{"formula": "rhombohedral BiFeO3", "sg": "R3c", "case": "+2% biaxial strain in the (10-10) plane", "xc": "DSH", "calculated energy band gap [eV]": 4.47}
{"formula": "Ag3Pt4Zn", "sg": "I4/mmm, tetragonal", "xc": "DFT-LDA", "remark": "doubtful: it includes the strain energy of another functional's geometry", "E_form [eV/atom]": -0.07}
{"formula": "vacancy-ordered double perovskite Cs2TeBr6", "sg": "Fm-3m", "lab value": "optical gap = 2.2 eV (optical)", "xc": "GLLB-SC", "calculated energy band gap [eV]": 3.53}
{"formula": "TiTaAlN", "sg": "P-6m2", "xc": "r²SCAN", "average DOS within approximately ±0.2 eV of the Fermi level [states/eV per atom]": 0.384}